| formula | space group | system | lab value | functional | remark | result |
|---|---|---|---|---|---|---|
| RuNbO4 | Cmmm | on the lattice of TaNbO4 | - | DFT-PBEsol | - | average DOS within approximately ±0.2 eV of the Fermi level 0.629 states/eV per atom |
| LaCoPS | P4/nmm | - | - | MACE-MPA-0 (machine-learned potential) | - | E_f -1.13 eV/atom |
| Tl3AlGa2S3Se3 | Cm | - | - | DFT (r2SCAN) | - | theoretical Eg 0.56 eV |
| SnZrGe2Si2N8 | Pm | +3% biaxial strain in the (010) plane, other dimensions held | - | r2SCANh | - | theoretical Eg 2.44 eV |
| Mg2CdZnO4 | P4/mmm | +3% biaxial strain in the (001) plane, other dimensions held | - | hybrid DFT (HSE06) | - | theoretical Eg 1.52 eV |
| zincblende AlP | F-43m | - | band gap = 2.42 eV (298 K) | hybrid DFT (HSE06) | - | theoretical Eg 2.35 eV |
| Sr2CaHf2O7 | I4mm | at 1.5 GPa | - | DFT-PBE | - | ΔV/V0 -1.049 % |
| WMoCo6 | P-6m2 | +2% uniaxial strain along [0001] | - | MS2 | - | average DOS within approximately ±0.2 eV of the Fermi level 0.487 states/eV per atom; near-EF spin polarization 20.88 %; maximum local spin moment 0.886 Bohr magnetons |
| LiCuIBr | P3m1 | - | - | DFT-PBEsol | - | effective mass of electrons 0.22 m_e |
| Co2NiSi6 | Immm | - | - | optB88-vdW | - | cell volume per atom 13.0 Å³ per atom |
| Ga2AlN3 | P3m1 | - | - | SevenNet-0 (machine-learned potential) | - | G_VRH 92.06 GPa; modulus of elasticity (Hill average) 237.4 GPa; elastic stiffness constant C11 344.7 GPa; elastic stiffness constant C12 127.5 GPa; elastic stiffness constant C13 94.41 GPa; elastic stiffness constant C33 367.2 GPa |
| AgCoO2 | R-3m | on the lattice of NaCoO2 | - | DFT (r2SCAN) | - | theoretical Eg 1.09 eV |
| Ga3AlAs3Sb | Cm | - | - | PBEsol+D3 | doubtful: it includes the strain energy of another functional's geometry | E_f -0.28 eV/atom |
| Sr2TiSnO6 | Pmm2 | - | - | DFT-PBE | - | theoretical lowest direct band-gap energy E_dir 2.928 eV |
| Ba4Ti3O10 | Cmce | +1.2% uniaxial strain along [010] | - | MACE-MPA-0 (machine-learned potential) | - | energy relative to the unstrained structure 1.063 meV per atom; uniaxial tensile stress (negative in compression) 1.948 GPa |
| SnSi3 | R3m | +1.5% uniaxial strain along [0001] | - | GFN1-xTB (tight binding) | - | lowest zone-centre optic mode frequency (negative when imaginary) 60.39 cm-1 |
| Hf2Se3Te | Cm | P3m1 order | - | DFT (LDA) | doubtful: it includes the strain energy of another functional's geometry | energy relative to the P21/m ordering -2.946 meV per atom |
| SnTiO4 | Pmn2_1 | - | - | revPBE | - | theoretical lowest direct band-gap energy E_dir 1.772 eV |
| Rb4CuPBr3 | P-6m2 | at 2 GPa | - | RPBE | - | magnetization M 0.00 μB per atom |
| TiTaCo3Al3 | Pmm2 | at 4.5 GPa | - | DFT-PBEsol | - | cell volume per atom 12.9 Å³ per atom |
| NbCrMo | P3m1 | - | - | revPBE | - | average DOS within approximately ±0.2 eV of the Fermi level 0.620 states/eV per atom; avg. Fermi velocity vF 6.053 10⁵ m/s |
| IrNi | Cmmm | - | - | SevenNet-l3i5 (machine-learned potential) | - | E_f 0.11 eV/atom |
| MoGeSi | I4mm | - | - | MACE-MPA-0 (machine-learned potential) | without LO-TO splitting | highest phonon wavenumber at q = 0 (without LO–TO splitting) 317 cm-1 |
| CuCrS2 | R3m | +1% biaxial strain in the (0001) plane | unstrained CuCrS2 (R3m): ordered moment = 2.37 μB (for Cr, by neutron diffraction) | PBEsol+U | - | maximum local spin moment 3.160 Bohr magnetons |
| BaHgF4 | R-3m | - | - | PET-MAD-S 1.6 (machine-learned potential) | - | lowest zone-centre optic mode frequency (negative when imaginary) 46.63 cm-1 |
| ZrSnS2Se2 | C2 | +1.5% uniaxial strain along [010] | - | DFT-PBEsol | doubtful: it relaxed to a cell whose proportions differ from the given one's by over 8% | energy relative to the unstrained structure 0.208 meV per atom; uniaxial tensile stress (negative in compression) 0.153 GPa |
| Mg2Zn3O5 | Cm | - | - | MACE-MPA-0 (machine-learned potential) | - | E_f -2.05 eV/atom |
| Ta2Nb2CN3 | P-6m2 | +1.6% biaxial strain in the (0001) plane, other dimensions held | - | SevenNet-l3i5 (machine-learned potential) | - | energy relative to the unstrained structure 11.00 meV per atom; mean in-plane stress σ∥ (positive = tensile) 9.319 GPa |
| wurtzite InAs | P6_3mc | +2% biaxial strain in the (0001) plane | - | SevenNet-0 (machine-learned potential) | - | energy relative to the unstrained structure 4.769 meV per atom; mean in-plane stress σ∥ (positive = tensile) 1.227 GPa |
| GeSiCSn | P3m1 | - | - | rev-vdW-DF2 | - | cell volume per atom 18.1 Å³ per atom |
| Ge3Si11 | Imm2 | - | - | GFN1-xTB (tight binding) | - | cell volume per atom 22.5 Å³ per atom |
| LiMg2 | P-3m1 | +2.25% uniaxial strain along [11-20] | - | MEAM (force field) | - | cell volume per atom 22.5 Å³ per atom |